compound & symmetry & theory & Debye temperature (Θ$_{D}$) [K] & expt. \\
\hline
rhombohedral V$_{2}$O$_{3}$ & - & HSEsol & 695 & Debye temperature 625.2 K (α-Al2O3 type (trigonal), single crystal, 298 K, from elastic constants, from Hill average moduli, ultrasonic pulse) \\
rock-salt AgBr & Fm$\bar{3}$m & r²SCAN0 & 150 & Debye temperature 140 K (calorimetric, Debye fit near T = 0.3 theta) \\
B1 LiCl & - & B3LYP & 388 & Debye temperature 422 K (calorimetric, low-temperature limit) \\
hcp Ru & P63/mmc & HSEsol & 613 & Debye temperature 600 K (hexagonal, approximate) \\
Nb$_{2}$AlC MAX phase & - & HSEsol & 602 & Debye temperature 577 K (211 MAX phase, from elastic constants) \\
zinc-blende ZnS & F$\bar{4}$3m & B3LYP & 362 & Debye temperature 315 K (zincblende) \\
paraelectric CsH$_{2}$PO$_{4}$ & - & r²SCANh & 247 & - \\
monoclinic Cu$_{2}$GeS$_{3}$ & - & r²SCANh & 364 & Debye temperature 254 K (300 K) \\
ZnWO4 & P2/c & HSEsol & 411 & - \\
orthorhombic ZnSb & - & r²SCANh & 274 & Debye temperature 248 K (orthorhombic ZnSb, single crystal, calorimetric, heat capacity) \\
Sr & Fm-3m & HSE06+D3 & 131 & Debye temperature 148 K (fcc) \\
hcp Re & P6$_{3}$/mmc & HSEsol & 420 & Debye temperature 415 K (calorimetric, low-temperature specific heat) \\